Simulation summary

[DFT (PBE)] SbAs (space group Fm-3m): atomic volume = 25.0 Å³/atom [measured: SbAs (R-3m): volume = 25.35 Å³/atom (diffraction)]
[r2SCAN meta-GGA] tetragonal KVS₂ (space group I-42d, no. 122): atomic volume = 26.0 Å³/atom
[r2SCAN meta-GGA] cubic Na₂RuO₄ (space group Fd-3m, no. 227): atomic volume = 13.2 Å³/atom [measured: Na2RuO4 (P21/c): volume = 12.79 Å³/atom (diffraction)]
[rev-vdW-DF2] K2PtSe2 (space group Immm): atomic volume = 26.7 Å³/atom
[r2SCAN meta-GGA] cubic CeNi₄Hg (space group F-43m, no. 216): atomic volume = 14.4 Å³/atom
[DFT (PBE)] YbHfO3 (space group Pm-3m): atomic volume = 14.0 Å³/atom
[r2SCAN+U+rVV10] rhombohedral chromium(III) chloride: atomic volume = 22.2 Å³/atom [measured: CrCl3 (P3212): volume = 22.60 Å³/atom (diffraction)]
[r2SCAN meta-GGA] triclinic Bi₂CuMnO₆ (space group P1, no. 1): atomic volume = 12.0 Å³/atom